Computed values

We ran DFT (PBEsol) on CaLa2ZrO6 [P21/c, #14] and found that its volume is 14.3 Å³ per atom. When W2GeSi3 [Amm2, #38] (+2% uniaxial strain along [100], other dimensions held) is calculated with DFT (PBEsol), the calculated band gap is 0.00 eV. When delta-AuSn is calculated with DFT (PBEsol), the density of states within about 0.2 eV of the Fermi level is 0.318 states/eV per atom and the mean Fermi velocity is 11.39 10⁵ m/s. When SnGe3Se8 [P-4] is calculated with PET-MAD-S 1.6 (machine-learned potential), the shear modulus (Hill average) is 12.19 GPa, the Young's modulus (Hill average) is 30.26 GPa, the elastic constant C11 is 33.16 GPa, the elastic constant C12 is 2.84 GPa, the elastic constant C13 is 20.99 GPa and the elastic constant C33 is 38.30 GPa. We ran DFT (PBE) on Ba3ZrTi2O9 [Cmmm, #65] (-3% uniaxial strain along [100]) and found that its energy relative to the unstrained cell is 10.42 meV/atom and its uniaxial stress, positive in tension is -8.011 GPa. When Sr2ZrTiO6 [I4/m, #87] is calculated with DFT (PBE), the formation energy is -3.23 eV per atom. We ran PET-MAD-S 1.6 (machine-learned potential) on cubic perovskite BiAlO3 [Pm-3m] (at 8 GPa) and found that its volume is 10.2 Å³ per atom. We ran DFT (PBEsol) on Sr2HfTiO6 [Amm2, #38] (+2.4% uniaxial strain along [100]) and found that its electron effective mass is 2.13 electron masses. When Ga7AlAs8 [Cm] is calculated with DFT (PBE), the volume is 23.9 Å³ per atom. When LiRhPtBi [F-43m, #216] is calculated with DFT (PBEsol), the volume is 16.3 Å³ per atom. When omega-phase zirconium is calculated with r2SCAN meta-GGA, the elastic constant C13 is 46.45 GPa, the elastic constant C33 is 210.2 GPa, the elastic constant C44 is 41.51 GPa, the Poisson's ratio (Hill average) is 0.277, the longitudinal speed of sound in a polycrystal is 5.037 km/s and the transverse speed of sound in a polycrystal is 2.797 km/s. When it is measured, the Poisson's ratio is 0.311 (ultrasonic velocities), the longitudinal speed of sound is 4.996 km/s (polycrystal, ultrasonic interferometry at about 7-11 GPa) and the transverse speed of sound is 2.616 km/s (polycrystal, ultrasonic interferometry at about 7-11 GPa). When TaVO5 [Pm, #6] is calculated with PBE+U, the hole mass (harmonic mean over directions) is 2.100 m_e. When Al6AsP2Sb3 [Cm] (+1.6% uniaxial strain along [001], other dimensions held) is calculated with DFT (PBE), the hole mass (harmonic mean over directions) is 0.202 m_e, the energy relative to the unstrained cell is 2.360 meV/atom and the uniaxial stress, positive in tension is 1.807 GPa. We ran r2SCAN meta-GGA on InAlO3 [R32, #155] (+1% biaxial strain in the (0001) plane, other dimensions held) and found that its calculated smallest direct gap is 3.314 eV. We ran PET-OMAD-S (machine-learned potential) on Au3Cd [Pm-3m] (at 3 GPa) and found that its volume is 17.1 Å³ per atom. In experiments on Au3Cd (P4/mmm) at ambient pressure, the volume is 17.46 Å³/atom (diffraction). We ran PBE+U on NaMn4AgO8 [Pc, #7] and found that its volume is 12.9 Å³ per atom. We ran DFT-LDA on PbSi3C3Sn [P3m1, #156] (-1.5% uniaxial strain along [11-20]) and found that its calculated band gap is 0.00 eV. When GeSnSi4N8 [P1, #1] is calculated with vdW-DF-C09 (remark: doubtful), the hole mass (harmonic mean over directions) is 1.293 m_e. When La3NbO7 [Cmcm, #63] (+1.2% uniaxial strain along [100]) is calculated with HSE06@PBE, the calculated band gap is 4.83 eV. As measured, unstrained La3NbO7 (phase not stated) has a band gap of 3.9 eV (powder). We ran rev-vdW-DF2 on tin(II) bromide (SnBr2) [P-3m1, #164] and found that its density is 4.533 g/cm³, its mean distance to the nearest neighbour is 3.013 Å, its lattice constant a is 4.323 Å, its lattice constant c is 6.304 Å and its mean distance from the Sn site to its 4 nearest neighbours is 3.013 Å. When SnBr2 (Pnma) is measured, the density is 4.92 g/cm³. We ran PBE+D3(BJ) on WMo2S6 [Cm, #8] (+1.5% uniaxial strain along [010]) and found that its longest distance from Mo to its first shell of neighbours is 2.411 Å and its mean transverse strain is -0.320 %. When ScInN2 [P4/mmm, #123] is calculated with DFT (PBEsol), the bulk modulus is 194 GPa. We ran MACE-MPA-0 (machine-learned potential) on LuAl2N3 [Immm, #71] and found that its lowest optical phonon at the zone centre (negative if imaginary) is -168.1 cm⁻¹. We ran DFT (PBE) on ZnP2O6 [Cc] (+2% biaxial strain in the (001) plane) and found that its calculated smallest direct gap is 4.840 eV. When K2TaNbO6 [P4/mmm, #123] is calculated with DFT-LDA (remark: doubtful), the lowest optical phonon at the zone centre (negative if imaginary) is -133.7 cm⁻¹. When Ba3SeTe2 [P-6m2] is calculated with PET-OMat-S (machine-learned potential), the lowest optical phonon at the zone centre (negative if imaginary) is 38.74 cm⁻¹. We ran r2SCAN meta-GGA on GaBC [P-6m2, #187] (remark: doubtful) and found that its lattice constant c is 5.046 Å and its mean distance from the Ga site to its 18 nearest neighbours is 2.893 Å. When Pb3Zr2TiO9 [Cm, #8] is calculated with DFT (PBE), the lattice constant a is 10.27 Å, the lattice constant b is 5.826 Å, the lattice constant c is 7.171 Å, the density is 7.714 g/cm³, the mean distance to the nearest neighbour is 2.077 Å and the β of the conventional cell is 90.78 °. We ran rVV10 on a 2D slab of Fe2AsI (-0.5% uniaxial strain in its plane, at right angles to a shortest lattice vector) and found that its calculated band gap is 0.00 eV. We ran r2SCAN meta-GGA on ThOs2Si2 [I4/mmm, #139] (+3% uniaxial strain along [001]) and found that its mean transverse strain is -0.757 %. We ran DFT (PBE) on Ge3Si7 [Cm] (+2.4% uniaxial strain along [100]) and found that its longest distance from Si to its first shell of neighbours is 2.464 Å and its mean transverse strain is -0.428 %. When Ti5C2N3 [I4/mmm, #139] (+3% uniaxial strain along [001]) is calculated with DFT (PBE), the lattice constant a is 3.011 Å, the lattice constant c is 22.07 Å, the density is 5.069 g/cm³, the mean distance to the nearest neighbour is 2.129 Å, the shortest distance from C to its first shell of neighbours is 2.129 Å and the longest distance from C to its first shell of neighbours is 2.212 Å.